- K₃FeO₄ (potassium ferrate(V)) (I4/mmm, #139): PBEsol magnetic moment per atom 0.62 μ_B/atom
- FePt3Ni4 (Immm): LDA magnetic moment per atom 0.84 μ_B/atom
- Rh₃RbO₆ (C2/m, #12), same cell size and shape as RbCo₃O₆: PBEsol magnetic moment per atom 0.16 μ_B/atom
- FeKO₃ (R3̄, #148): HSE06 magnetic moment per atom 0.00 μ_B/atom
- mu-Nb6Co7 (R-3m): r2SCAN magnetic moment per atom 0.80 μ_B/atom
- Ir₄CrV₃Hf₈ (Pm3̄m, #221): r2SCAN magnetic moment per atom 0.43 μ_B/atom
- GaRuCr (P3m1, #156): MS2 magnetic moment per atom 0.86 μ_B/atom
- MnTeS₂ (R3̄m, #166), biaxial ε∥ = -1%, (0001) plane: HSE06 magnetic moment per atom 0.99 μ_B/atom
- Fe₄ZrHf₂Ge₄ (Immm, #71): PBEsol magnetic moment per atom 0.46 μ_B/atom
- MnFe2Al (P4/mmm), on the lattice of MnFe2Ga: PBEsol magnetic moment per atom 1.47 μ_B/atom [expt.: unstrained MnFe2Al (Fm-3m): saturation moment per atom = 0.3425 μB (2 K, spontaneous magnetization)]
- ZnPd₃Dy₂Si₄ (P4̄m2, #115): r2SCAN magnetic moment per atom 0.95 μ_B/atom
- WPt2Co (Cmcm), at 2 GPa: HSE06 magnetic moment per atom 0.70 μ_B/atom
- BaAg2MnS4 (I222), +2.25% shear strain between [001] and [100]: optB88-vdW magnetic moment per atom 0.39 μ_B/atom
- Mo2VSe2Te4 (P3m1), +1% biaxial strain in the (0001) plane: revTPSS magnetic moment per atom 0.12 μ_B/atom
- Ni₃PdFeRe₃ (P4mm, #99): PBEsol magnetic moment per atom 0.40 μ_B/atom
- La2FeCoO6 (R-3), -2.25% uniaxial strain along [0001], other dimensions held: PBEsol magnetic moment per atom 0.50 μ_B/atom